Computed values

| Crystal | Symmetry | Method | Remark | Energy of formation [eV/atom] | measured |
|---|---|---|---|---|---|
| ordered GaI0.5Br1.5 | Cm, No. 8 | PET-OMat-S+D3(BJ) (machine-learned potential) | - | -0.91 | - |
| AlAs4BGaIn | I-4, No. 82 | DFT-LDA | doubtful: it includes the strain energy of another functional's geometry | -0.15 | - |
| LaNO2Zr | I2_12_12_1, No. 24 | r2SCAN+D3(BJ) | - | -3.10 | - |
| NbRu3TaW | P4mm, No. 99 | OFR2 | doubtful: it includes the strain energy of another functional's geometry | -0.09 | - |
| Bi3AsO4F4 | P1 | HSE06+D3(BJ) | - | -1.70 | - |
| CSiW2 | Pmm2, No. 25 | DFT (r2SCAN) | - | 0.13 | - |
| In4GaAsSb4 | R3m | BEEF-vdW | doubtful: it includes the strain energy of another functional's geometry | -0.11 | - |
| CdHg2S2SeTeZn | Pm, No. 6 | DFT (PBEsol) | - | -0.36 | - |
| BCo2NiY | P4/mmm, No. 123 | DFT (PBEsol) | - | -0.38 | - |
| marcasite-type RuSb2 | - | DFT-LDA | doubtful: it includes the strain energy of another functional's geometry | -0.23 | formation enthalpy = -50.4 kJ/mol (give or take 0.016, by direct synthesis calorimetry) |
| Cd5HgS5Se | P3m1, No. 156 | PET-MAD-S 1.6 (machine-learned potential) | - | -0.73 | - |
| HfInZn | P4/nmm, No. 129 | PET-MAD-S 1.6 (machine-learned potential) | - | -0.06 | - |
| AsBaMg2P | P3m1, No. 156 | PET-OMat-S (machine-learned potential) | - | -0.94 | - |
| AsBiPSbTi4 | P2/m, No. 10 | MACE-MPA-0 (machine-learned potential) | - | -0.67 | - |
| NY | P6_3/mmc, No. 194 | SCAN | doubtful: it includes the strain energy of another functional's geometry | -1.89 | NY (fcc, Fm-3m): formation enthalpy = -71.5 kcal/mol (298 K) |
| Pt2S2Se3Te3Zr2 | Cm, No. 8 | DFT (PBEsol) | doubtful: it includes the strain energy of another functional's geometry | -0.74 | - |
| C2MoTi | R3m, No. 160 | hybrid DFT (HSE06) | - | -0.62 | - |
| TiCuAl3 | P3m1 | hybrid DFT (HSE06) | - | -0.13 | - |
| AuCuGa4 | P4/mmm, No. 123 | vdW-DF-cx | doubtful: it includes the strain energy of another functional's geometry | -0.15 | - |
| Cd2S2SeSn | P3m1, No. 156 | hybrid DFT (HSE06) | - | -0.52 | - |
| HfZrTa2Si2 | I4mm | DFT-LDA | - | -0.73 | - |
| As2Mg | I4_122, No. 98 | DFT (PBEsol) | - | -0.30 | - |
| Ag4Fr2Rb2Se3Te | Cm, No. 8 | PET-MAD-S 1.6+D3(BJ) (machine-learned potential) | - | -0.75 | - |
| Cr2Sb2Sr | P-3m1, No. 164 | DFT-LDA | - | 0.14 | - |